{"formula": "Mg2SiO4", "sg": "Fd-3m", "xc": "GGA-PBEsol", "remark": "doubtful", "hole effective mass mh* harmonically averaged over directions [mₑ]": 7.569}
{"formula": "PbWO5", "sg": "I4mm", "xc": "GGA-PBE", "remark": "doubtful", "hole effective mass mh* harmonically averaged over directions [mₑ]": 1.704}
{"formula": "La2ScTaO7", "sg": "Cmmm", "case": "on the lattice of La2LuTaO7", "xc": "SCAN", "remark": "doubtful", "hole effective mass mh* harmonically averaged over directions [mₑ]": 1.387}
{"formula": "Pb2SnHf3O9", "sg": "P4/mmm", "xc": "GGA-PBE", "remark": "doubtful", "hole effective mass mh* harmonically averaged over directions [mₑ]": 0.489}
{"formula": "cubic RbCdF3", "xc": "PBE+SOC", "remark": "doubtful", "hole effective mass mh* harmonically averaged over directions [mₑ]": 1.041}
{"formula": "KBe2BO3F2", "sg": "R32", "xc": "GGA-PBEsol", "hole effective mass mh* harmonically averaged over directions [mₑ]": 2.560}
{"formula": "Y2GeSiO7", "sg": "Cm", "xc": "DFT-LDA", "remark": "doubtful", "hole effective mass mh* harmonically averaged over directions [mₑ]": 2.705}
{"formula": "Si2CO6", "sg": "C2", "xc": "GGA-PBEsol", "hole effective mass mh* harmonically averaged over directions [mₑ]": 2.721}
{"formula": "GaAlPSb", "sg": "Pmm2", "xc": "TPSS", "hole effective mass mh* harmonically averaged over directions [mₑ]": 0.181}
{"formula": "WO3", "sg": "Cmcm", "case": "-3% uniaxial strain along [100], other dimensions held", "xc": "GGA-PBE", "remark": "doubtful", "hole effective mass mh* harmonically averaged over directions [mₑ]": 1.642}
{"formula": "GeSi3O8", "sg": "Pmmm", "case": "at 10 GPa", "xc": "GLLB-SC", "hole effective mass mh* harmonically averaged over directions [mₑ]": 1.560}
{"formula": "Pb2HfTiO6", "sg": "P4/mmm", "xc": "DFT-LDA", "hole effective mass mh* harmonically averaged over directions [mₑ]": 0.430}
{"formula": "InGaAl2O6", "sg": "R3", "case": "+1.2% biaxial strain in the (0001) plane", "xc": "GGA-PBE", "hole effective mass mh* harmonically averaged over directions [mₑ]": 2.395, "elastic strain energy [meV per atom]": 3.631, "mean biaxial stress (tension positive) [GPa]": 5.118}
{"formula": "NaLaSn2O6", "sg": "Fm-3m", "case": "at 7.5 GPa", "xc": "r²SCAN", "remark": "doubtful", "hole effective mass mh* harmonically averaged over directions [mₑ]": 1.165}
{"formula": "BaPbOS", "sg": "R3m", "xc": "GGA-PBE", "remark": "doubtful", "hole effective mass mh* harmonically averaged over directions [mₑ]": 0.924}
{"formula": "Hf3Si3N8", "sg": "Pm", "xc": "GGA-PBE", "remark": "doubtful", "hole effective mass mh* harmonically averaged over directions [mₑ]": 1.783}
{"formula": "KNiPS4", "sg": "P4_2/mnm", "case": "+3% biaxial strain in the (001) plane", "xc": "GGA-PBE", "remark": "doubtful", "hole effective mass mh* harmonically averaged over directions [mₑ]": 4.723}
{"formula": "rocksalt RbBr", "xc": "GGA-PBEsol", "hole effective mass mh* harmonically averaged over directions [mₑ]": 1.333}
{"formula": "MgGeO2", "sg": "P4mm", "xc": "PBE+D3(BJ)", "hole effective mass mh* harmonically averaged over directions [mₑ]": 1.367}
{"formula": "Sc2GeSiO7", "sg": "Cm", "case": "on the lattice of In2GeSiO7", "xc": "DFT-LDA", "remark": "doubtful", "hole effective mass mh* harmonically averaged over directions [mₑ]": 2.896}
{"formula": "GaS", "case": "two-dimensional crystal", "xc": "GGA-PBE", "remark": "doubtful", "hole effective mass mh* harmonically averaged over directions [mₑ]": 2.741}
{"formula": "GaAl6P7", "sg": "Cm", "case": "-3% biaxial strain in the (010) plane, other dimensions held", "xc": "GGA-PBEsol", "hole effective mass mh* harmonically averaged over directions [mₑ]": 0.356, "elastic strain energy [meV per atom]": 25.31, "mean biaxial stress (tension positive) [GPa]": -6.966}
{"formula": "GeSi2O6", "sg": "C2", "xc": "DFT-LDA", "remark": "doubtful", "hole effective mass mh* harmonically averaged over directions [mₑ]": 3.147}
{"formula": "Pb3Zr2TiO9", "sg": "Amm2", "xc": "r²SCAN", "hole effective mass mh* harmonically averaged over directions [mₑ]": 0.584}
{"formula": "BiSbSe2Br2", "sg": "P21/m", "xc": "PBE+D3", "hole effective mass mh* harmonically averaged over directions [mₑ]": 0.740}
{"formula": "BiSbTe3", "case": "sheet, -0.5% biaxial strain in its plane", "xc": "GGA-PBEsol", "hole effective mass mh* harmonically averaged over directions [mₑ]": 0.475, "elastic strain energy [meV per atom]": 0.384, "mean in-plane stress (σxx + σyy)/2 (negative in compression) [N/m]": -0.377}
{"formula": "BiSb3Pb4O14", "sg": "R-3m", "xc": "PW91", "hole effective mass mh* harmonically averaged over directions [mₑ]": 4.000}
{"formula": "Na3SbSeS3", "sg": "R3m", "case": "-2.25% biaxial strain in the (0001) plane, other dimensions held", "xc": "PBE+D3", "hole effective mass mh* harmonically averaged over directions [mₑ]": 0.891}
{"formula": "AuCuHgI4", "sg": "P222", "xc": "GGA-PBEsol", "hole effective mass mh* harmonically averaged over directions [mₑ]": 0.372}
{"formula": "Rb6ClBr5", "sg": "C2/m", "case": "+0.5% biaxial strain in the (100) plane", "xc": "GGA-PBEsol", "remark": "doubtful", "hole effective mass mh* harmonically averaged over directions [mₑ]": 1.105}
{"formula": "3R-CuAlO2", "xc": "GGA-PBE", "remark": "doubtful", "hole effective mass mh* harmonically averaged over directions [mₑ]": 1.469, "measured": "hole mass 0.9 m_e (delafossite 3R, single crystal, in the basal plane, 300 K, ARPES)"}
{"formula": "Cd2Zn6S7Se", "sg": "Cm", "case": "+1.5% biaxial strain in the (010) plane", "xc": "GGA-PBEsol", "hole effective mass mh* harmonically averaged over directions [mₑ]": 0.406, "elastic strain energy [meV per atom]": 3.317, "mean biaxial stress (tension positive) [GPa]": 1.821}